Calculated properties

compound	symmetry	case	observed	method	result
SrMg2MnH8	P-3m1	-	-	r2SCAN meta-GGA	hole eff. mass (ab plane) 2.7 m0
CuKO	I4/mmm, tetragonal	-	volume 19.82 Å³/atom (diffraction)	r2SCAN meta-GGA	cell volume per atom 19.6 Å³/atom
Cm3SiS6Cl	P21, monoclinic	-	-	r2SCAN meta-GGA	Cl 3p PDOS per atom integrated over occupied states 5.3; occupied Cl 3p band center relative to the valence band maximum -4.10 eV
Sn4Mg4Ca3	Immm, orthorhombic	-	-	r2SCAN meta-GGA	Vzz at the Mg nucleus -0.49 ×10²¹ V/m²; Mg-site field-gradient asymmetry parameter 0.37; magnitude of the Mg quadrupole coupling constant 2.34 MHz; frequency of the uppermost Mg NQR line 0.685 MHz
SnIrRuZr	I-4m2, tetragonal	Mössbauer hyperfine parameters of 193Ir	-	r2SCAN meta-GGA	iridium isomer shift referenced to metallic iridium -0.22 mm/s
SrNi3C4O12	R32, rhombohedral	-	-	r2SCAN+U	average QTAIM atomic volume of Sr 15.7 Å3; average QTAIM atomic volume of Ni 9.0 Å3; average QTAIM atomic volume of C 2.9 Å3; average QTAIM atomic volume of O 12.6 Å3
Ag3AmF7	Cm	-	-	r2SCAN meta-GGA	average QTAIM atomic volume of Ag 20.7 Å3; average QTAIM atomic volume of Am 15.8 Å3; average QTAIM atomic volume of F 14.1 Å3
LaCu3Si2	C2/m	-	-	r2SCAN meta-GGA	compression modulus 113 GPa